DFT results

At the r2SCAN meta-GGA level, orthorhombic PtSi [Pnma] (-2.25% biaxial strain in the (010) plane) shows a volume of 14.8 Å³ per atom. Measurements on unstrained PtSi (Pnma) find a volume of 14.95 Å³/atom (diffraction).
At the DFT (PBEsol) level, a sheet of Hf3TiSSe7 (+2% biaxial strain in its plane) shows an ionization energy of 5.60 eV.
According to DFT-LDA, Cu2O [Pn-3m] has a lowest optical phonon at the zone centre (negative if imaginary) of 58.32 cm⁻¹.
According to SevenNet-0 (machine-learned potential), Zr3Ge3N8 [R3] has a lowest optical phonon at the zone centre (negative if imaginary) of 84.71 cm⁻¹.
At the PBE+D3(BJ) level, Ti₂SeTe₃ [P3m1] shows an elastic constant C44 of 8.19 GPa and a Poisson's ratio (Hill average) of 0.346.
At the DFT-LDA level, AlB₃N₂P₂ [Pmm2] shows a theoretical smallest direct gap of 1.133 eV.
According to DFT-LDA, wurtzite CdSe [P63mc] has a shear modulus (Hill average) of 15.56 GPa, a Young's modulus (Hill average) of 42.85 GPa, an elastic constant C11 of 79.58 GPa, an elastic constant C12 of 49.95 GPa and an elastic constant C13 of 42.69 GPa. Measurements on CdSe (P63mc) find a shear modulus of 15.3 GPa, a Young's modulus of 50 GPa, a C11 of 70.46 GPa (hexagonal, single crystal, 298 K), a C12 of 45.2 GPa and a C13 of 39.3 GPa (single crystal, 298 K).
At the SevenNet-0 (machine-learned potential) level, Ba₃O₂S [I4/mmm] shows a formation energy of -2.29 eV per atom.
At the r2SCAN meta-GGA level, a two-dimensional (2D) nanosheet of Sc₃GaSeTe₅ (remark: doubtful) shows a work function of 5.11 eV.
According to DFT (PBE), BaPbZr2O6 [Pmm2] (+4.5% shear strain between [001] and [100]) has an electron effective mass of 0.67 electron masses.
According to DFT-LDA, PbSn₂Si₅ [Cm] has a density of states within about 0.2 eV of the Fermi level of 0.075 states/eV per atom.
According to DFT-LDA, CuAgI₂ [P3m1] (remark: without LO-TO splitting) has a highest zone-center phonon of 162 cm⁻¹.
At the r2SCAN+D3(BJ) level, Ti2ZrS6 [P-3m1] (on the lattice of Hf2ZrS6) shows a theoretical smallest direct gap of 0.602 eV.
According to DFT (PBEsol), ScInNa₂O₄ [P3̄m1] has a formation energy of -2.07 eV per atom.
According to PBE+D3(BJ), Cu₄S₃Se [P3m1] has a theoretical band gap of 0.00 eV.
At the DFT (PBEsol) level, Hf4Si3Ge [P2/m] (at 10 GPa) shows a volume of 16.1 Å³ per atom.
At the MACE-MPA-0 (machine-learned potential) level, Li₄Ag₃NaS₄ [P4̄3m] shows a shear modulus (Hill average) of 15.60 GPa, a Young's modulus (Hill average) of 41.88 GPa, an elastic constant C11 of 68.33 GPa, an elastic constant C12 of 32.35 GPa, an elastic constant C44 of 14.18 GPa and a Poisson's ratio (Hill average) of 0.343.
According to SevenNet-l3i5 (machine-learned potential), NbScSr₂O₆ [I4/m] has a volume of 13.5 Å³ per atom.
According to DFT (PBEsol), Ag5NiSn2 [Pmm2] (+2.25% shear strain between [001] and [010]) has a theoretical band gap of 0.00 eV.
According to TASK, GeSi₅ [P3m1] (+2% uniaxial strain parallel to [0001]) has a theoretical band gap of 0.97 eV.
According to MACE-MPA-0+D3(BJ) (machine-learned potential), MgSnS₂ [I4mm] has a volume of 20.9 Å³ per atom.
At the PBE+D3(BJ) level, NbSnTiTe₆ [Cm] shows a density of 6.917 g/cm³, a mean distance to the nearest neighbour of 2.791 Å, a lattice constant a of 20.88 Å, a lattice constant b of 3.748 Å, a lattice constant c of 6.296 Å and a β of the conventional cell of 92.73 °.
At the DFT (PBEsol) level, PbGa₂CaO₆ [R3̄] (under 3 GPa) shows an electron effective mass of 0.37 electron masses.
According to DFT-LDA, MoYSe₃ [P3m1] has a magnetic moment of 0.00 μB per atom.
According to GFN1-xTB (tight binding), Ti₄C₃N [R3̄m] (+1.5% equibiaxial strain in (0001)) has a volume of 9.8 Å³ per atom.
According to DFT (PBEsol), Cd₂Ca [P6/mmm] has a volume of 24.9 Å³ per atom.
According to r2SCAN meta-GGA, K₂TeOF₄ [Cmcm] has a lattice constant a of 6.247 Å, a lattice constant b of 13.40 Å, a lattice constant c of 6.624 Å, a density of 3.568 g/cm³ and a mean distance to the nearest neighbour of 2.169 Å. Experimentally, K2TeOF4 (Cmcm) has a = 6.3, b = 13.989, c = 6.517 Å (diffraction, on the paper's own axes).
According to DFT (PBE), MnS2 [Fd-3m] has a magnetic moment of 0.98 μB per atom.
According to DFT (PBE), GaAl3O6 [R3] has a lowest optical phonon at the zone centre (negative if imaginary) of 203.2 cm⁻¹.
According to revPBE, TiHgAg₂O₄ [P3̄m1] has a density of states within about 0.2 eV of the Fermi level of 0.919 states/eV per atom.
At the PBE+D3(BJ) level, W3MoS8 [Pmm2] (-1% biaxial strain in the (010) plane) (remark: doubtful) shows an electron effective mass of 0.58 electron masses.
At the DFT (PBE) level, KSbO₂ [R3̄m] shows a formation energy of -1.17 eV per atom.